First-principles data

| Crystal | Space group | Method | Remark | Mean atomic volume [Å3/atom] | lab value |
|---|---|---|---|---|---|
| tetragonal Zr6Ru2LiZn3 | I4mm | r2SCAN | - | 18.0 | - |
| monoclinic Nb3PS6 | P2_1/m | PET-MAD-S 1.6 (machine-learned potential) | - | 18.9 | - |
| monoclinic Hf3TiV6Mo4 | Cm | PET-MAD-S 1.6 (machine-learned potential) | - | 16.0 | - |
| Ba2TaNbO6 | Fm-3m | SevenNet-l3i5 (machine-learned potential) | - | 14.3 | - |
| orthorhombic Ta5MoSi8 | Amm2 | PBEsol | - | 14.7 | - |
| tetragonal CaY2O2 | I4/mmm | PBEsol | - | 25.4 | - |
| monoclinic Ti12Fe3Co | C2/m | PBEsol | - | 14.3 | - |
| LaPdAs | Cmcm | r2SCAN | - | 22.4 | - |
| Zn4STe3 | I-42m | PET-MAD-S 1.6 (machine-learned potential) | - | 26.0 | - |
| HfSn2SiO8 | Immm | r2SCAN | - | 11.1 | - |
| Ta4NiPt3Si4 | P-43m | PBEsol | - | 16.8 | - |
| Sr3MgC8 | Cm | PET-OMat-S (machine-learned potential) | - | 17.8 | - |
| orthorhombic VFePt2 | Pmmn | SevenNet-0 (machine-learned potential) | - | 14.1 | - |
| trigonal AlB2As2Sb | P3m1 | r2SCAN | - | 18.3 | - |
| tetragonal LuAgTe2 | P-42_1m | r2SCAN | - | 28.7 | - |
| orthorhombic Mg2Ir2Li3Zn | C222 | LDA | - | 13.5 | - |
| orthorhombic AgPt3AlGa | Pmc2_1 | SevenNet-l3i5 (machine-learned potential) | - | 15.6 | - |
| Mg4STe3 | Cm | PET-OMat-S (machine-learned potential) | - | 31.4 | - |
| MgCu2GeSe4 | I-42m | HSE06 | - | 22.9 | - |
| monoclinic Ca3Pd4Bi2 | C2/m | r2SCAN+SOC | - | 23.6 | - |
| CsCl-type ScIr | - | PBEsol | - | 16.2 | volume = 16.48 Å³/atom (diffraction) |
| orthorhombic TaNbO4F2 | Imm2 | r2SCAN | - | 15.2 | - |
| IrCo2Al4 | R-3m | vdW-DF | - | 14.3 | - |
| tetragonal BaFe2Si2 | I4/mmm | r2SCAN | - | 19.1 | - |
| triclinic Sc2GaBN4 | P1 | r2SCAN | doubtful: a reported test of magnetic order or of stability may not show what is said of it | 12.0 | - |
| tetragonal TiTa2 | I4/mmm | r2SCAN+SOC | - | 17.7 | - |
| AlGaGe2O7 | Cc | SevenNet-l3i5 (machine-learned potential) | - | 12.2 | - |
| Zr2Rh2InGa | Amm2 | PBEsol | - | 17.3 | - |
| Hg2Zn3S4Se | Cm | r2SCAN | - | 22.5 | - |
| hexagonal HfZrAl | P6_3/mmc | PBEsol | - | 19.6 | - |
| trigonal Ga3N2P | P31m | PET-OMat-S (machine-learned potential) | - | 14.5 | - |
| tetragonal Pd3Au | I4/mmm | PBEsol | - | 15.1 | - |